Computed values

compound; symmetry; system; functional; remark; result; observed
ordered ReMoSe0.5Te3.5; No. 6; -; r²SCAN+rVV10; -; formation enthalpy -0.16 eV per atom; -
CoNi3Si8; No. 65; +0.8% axial strain in the [010] direction; DFT (PBE); -; average DOS within approximately ±0.4 eV of the Fermi level 0.198 states/eV per atom; -
Mg5Cd2O7; No. 139; -; revPBE+D3(BJ); -; formation enthalpy -2.09 eV per atom; -
Ga2BAs3; No. 156; +2% biaxial strain parallel to (0001); DFT (PBE); -; frequency of the lowest Γ-point optical mode (negative values denote imaginary frequencies) 56.09 cm-1; -
ordered PbSe0.5Te0.5; No. 6; +1.5% biaxial strain parallel to (010); GFN1-xTB (tight binding); -; cell volume per atom 28.7 Å³ per atom; -
GaAl2As3; Imm2; -; DFT-LDA; -; cell volume per atom 22.4 Å³ per atom; -
IrMoO5; Amm2; +1.2% biaxial strain in the (001) plane; r2SCAN meta-GGA; -; "a-axis lattice constant 3.807 angstrom; unit-cell edge length b 3.971 angstrom; length of lattice vector c 12.32 angstrom; volumetric mass density 6.562 g/cc; average nearest-neighbour interatomic distance 1.900 angstrom; minimum distance from O to its nearest neighbors 1.770 angstrom"; -
delta-WC; -; -; DFT (PBEsol); -; cell volume per atom 10.3 Å³ per atom; volume = 10.38 Å³/atom (diffraction)
Sb2SeTe2; -; isolated sheet, both in-plane lattice constants changed by -0.5%; HSE06@PBE; -; calculated electronic band gap 0.98 eV; -
ordered MgBr1.5I0.5; No. 187; -; DFT-LDA; without LO-TO splitting; ω_max(Γ) 298 cm-1; -
ordered Ta0.5Nb0.5; No. 65; -; DFT (PBEsol); -; "average DOS within approximately ±0.2 eV of the Fermi level 1.383 states/eV per atom; mean Fermi velocity ⟨vF⟩ 5.442 10⁵ m/s; shear modulus (VRH average) 52.81 GPa; Hill-averaged Young's modulus 145.2 GPa; ν (Hill average) 0.375; polycrystalline P-wave velocity 4.528 km/s"; -
ZrV2H4; No. 88; (110) biaxial strain, ε∥ = +3.6%, ε⊥ = 0; DFT (PBE); -; "average DOS within approximately ±0.4 eV of the Fermi level 0.555 states/eV per atom; strain energy per atom 22.00 meV per atom; mean in-plane normal stress in the tension-positive convention 11.39 GPa"; -
Ca3Zr2SnO9; No. 123; under 3 GPa; r2SCAN meta-GGA; -; "a-axis lattice constant 4.069 angstrom; length of lattice vector c 12.15 angstrom; volumetric mass density 4.668 g/cc; average nearest-neighbour interatomic distance 2.186 angstrom; mean bond length between the Ca site and its 12 nearest neighbours 2.873 angstrom"; -
PtPdNi2; No. 160; in the FePdNi2 lattice; DFT (PBEsol); -; net magnetic moment μ 0.45 μB per atom; -
In3P2As; No. 156; +1.5% biaxial strain parallel to (0001); GW (G0W0 from PBE); -; calculated electronic band gap 0.69 eV; -
MgZn2O3; No. 119; -2.4% biaxial strain parallel to (001); DFT (PBEsol); -; "a-axis lattice constant 3.160 angstrom; length of lattice vector c 14.00 angstrom; volumetric mass density 4.825 g/cc; average nearest-neighbour interatomic distance 1.962 angstrom; minimum distance from Zn to its nearest neighbors 1.965 angstrom; distance from Zn to its farthest first-shell neighbor 1.969 angstrom"; -
NbTe; No. 194; -; HSE06 hybrid DFT; -; calculated electronic band gap 0.00 eV; -
ZnSiSb2; No. 156; +1.2% axial strain in the [0001] direction; DFT-LDA; -; cell volume per atom 27.2 Å³ per atom; -
TiPt3SSe7; No. 6; under 3 GPa; r²SCAN+D3(BJ); -; cell volume per atom 19.8 Å³ per atom; -
K3Ta2NbSe9; No. 123; -; DFT (PBEsol); -; cell volume per atom 25.7 Å³ per atom; -
LaMg3Si2; No. 191; -; PET-OMAD-S (machine-learned potential); -; bulk modulus B 55 GPa; -
ordered W0.25Mo0.75Se0.25Te1.75; No. 156; +3% axial strain in the [11-20] direction; HSE06@PBE; -; calculated electronic band gap 0.81 eV; -
maricite-type NaMnPO4; -; (100) biaxial strain, ε∥ = -1.5%, ε⊥ = 0; r²SCAN+rVV10; not the ground state; calculated electronic band gap 2.89 eV; unstrained NaMnPO4 (Pnma): band gap = 5.18 eV (powder, UV-vis absorption)
Mn6SnO8; No. 71; -; PBE+U; -; net magnetic moment μ 1.20 μB per atom; -
Sc2Ti2Se7; C2/m; -; vdW-DF2; -; cell volume per atom 29.6 Å³ per atom; -
8H-SiC; -; -; PET-OMat-S (machine-learned potential); -; cell volume per atom 10.5 Å³ per atom; volume = 10.34 Å³/atom (8-layer polytype, diffraction)
In2PSb; P3m1; -; PBE+D3; -; bulk modulus B 47 GPa; -
ordered Sc0.75In0.25N; No. 69; -; DFT (PBE); -; cell volume per atom 11.9 Å³ per atom; -
ordered Si2.5Ge0.5C2; No. 160; under 4 GPa; r2SCAN meta-GGA; doubtful: the cell's symmetry or starting geometry may have kept it from a lower structure; average DOS within approximately ±0.2 eV of the Fermi level 0.209 states/eV per atom; -
ScAs; P63/mmc; started as wurtzite; MACE-MPA-0 (machine-learned potential); -; cell volume per atom 25.8 Å³ per atom; ScAs (Fm-3m): volume = 20.39 Å³/atom (diffraction)
PbCdSSe; No. 187; -; DFT-LDA; -; calculated electronic band gap 0.00 eV; -
TiMoSi4; No. 22; -; r²SCAN+rVV10; doubtful: it includes the strain energy of another functional's geometry; formation enthalpy -0.49 eV per atom; -